{"compound": "cubic Ru4Sb12Th", "space_group": "Im-3", "system": "temperature: 300", "method": "r2SCAN", "κ_L,c(300 K) from DFT (r2SCAN) + phonon BTE [W m⁻¹ K⁻¹]": 1.07}
{"compound": "hexagonal O3W", "space_group": "P6", "system": "temperature: 300", "method": "r2SCAN", "κ_L,c(300 K) from DFT (r2SCAN) + phonon BTE [W m⁻¹ K⁻¹]": 6.62}
{"compound": "monoclinic S2Te7", "space_group": "C2", "system": "temperature: 300", "method": "r2SCAN+rVV10", "κ_L,c(300 K) from DFT (r2SCAN) + phonon BTE [W m⁻¹ K⁻¹]": 0.65}
{"compound": "orthorhombic ZnGeN2", "space_group": "Pna21", "system": "temperature: 300", "method": "r2SCAN", "κ_L,c(300 K) from DFT (r2SCAN) + phonon BTE [W m⁻¹ K⁻¹]": 67.84}
{"compound": "rhombohedral ISbSr2", "space_group": "R-3m", "system": "temperature: 300", "method": "r2SCAN+rVV10", "κ_L,c(300 K) from DFT (r2SCAN) + phonon BTE [W m⁻¹ K⁻¹]": 1.02}
{"compound": "GaPON2", "space_group": "Cc", "system": "temperature: 300, grain: 20", "method": "r2SCAN", "κ_L,c(300 K) from DFT (r2SCAN) + phonon BTE [W m⁻¹ K⁻¹]": 30.12}
{"compound": "triclinic Ba2CaHf3NaO12Ta", "space_group": "P1", "system": "temperature: 300", "method": "r2SCAN", "κ_L,c(300 K) from DFT (r2SCAN) + phonon BTE [W m⁻¹ K⁻¹]": 1.84}
{"compound": "monoclinic GaS", "space_group": "P2/m", "system": "temperature: 300", "expt.": "GaS (P63/mmc): thermal conductivity 10 W/(m K) (single crystal, in the basal plane, 295 K, steady-state heat flow)", "method": "r2SCAN", "κ_L,c(300 K) from DFT (r2SCAN) + phonon BTE [W m⁻¹ K⁻¹]": 5.49}
{"compound": "InGa3N4", "space_group": "Pmn21", "system": "temperature: 300", "expt.": "In0.25Ga0.75N (alloy, P63mc): thermal conductivity 2.8 W/(m K) (film, 608 nm, 295 K, time-domain thermoreflectance)", "method": "r2SCAN", "κ_L,c(300 K) from DFT (r2SCAN) + phonon BTE [W m⁻¹ K⁻¹]": 84.75}
{"compound": "triclinic LiMoO2", "space_group": "P-1", "system": "temperature: 300", "method": "r2SCAN", "κ_L,c(300 K) from DFT (r2SCAN) + phonon BTE [W m⁻¹ K⁻¹]": 3.39}
{"compound": "Na2ZnSn4Ge", "space_group": "Cc", "system": "temperature: 300", "method": "r2SCAN", "κ_L,c(300 K) from DFT (r2SCAN) + phonon BTE [W m⁻¹ K⁻¹]": 0.93}
{"compound": "tetragonal Hf4N2O5", "space_group": "I4cm", "system": "temperature: 300", "method": "r2SCAN", "κ_L,c(300 K) from DFT (r2SCAN) + phonon BTE [W m⁻¹ K⁻¹]": 6.97}